HSE06 predicts that indium aluminum arsenide (In3AlAs4) (R3m) has a computed bandgap energy of 0.81 eV.
vdW-DF-cx gives ScSF (P4/nmm) a computed bandgap energy of 0.65 eV.
LAK gives TiSiC2 (P63mc) a computed bandgap energy of 1.38 eV.
rev-vdW-DF2 predicts that wurtzite ZnTe (P63mc) has a computed bandgap energy of 0.95 eV. Measurements on ZnTe (P63mc) find a band gap of 2.3 eV (nanostructure, micro-photoluminescence of single nanowires at room temperature).
HSE06@PBE gives indium fluoride (InF3) (R-3c) a computed bandgap energy of 6.36 eV. Experiment gives InF3 (R-3c) a band gap of 8.2 eV.
M06-HF gives intermetallic CsK3Au2Bi2 (Pm) a computed bandgap energy of 5.27 eV.
PBEsol gives Ni4SiGe (Imma) a computed bandgap energy of 0.00 eV.
B3LYP gives Mg3Cd2HgSe6 (P3m1) (on the lattice of Mg3Cd2HgS6) a computed bandgap energy of 2.20 eV.
HSE06 predicts that RbTl2NbSe4 (I-42m) has a computed bandgap energy of 2.72 eV.
WC gives potassium rubidium platinum hydride (KRb3Pt2H4) (P-4m2) (uniaxial strain ∥ [100]: -0.8%) a computed bandgap energy of 1.75 eV.
HISS+SOC gives strontium calcium selenide (SrCaSe6) (P-4) a computed bandgap energy of 2.30 eV.
CAM-B3LYP predicts that Bi3O4Cl (P4/mmm) (cell parameters taken from Bi3O4Br) has a computed bandgap energy of 4.89 eV. Measurements on unstrained Bi3O4Cl (phase not stated) find a band gap of 2.8 eV.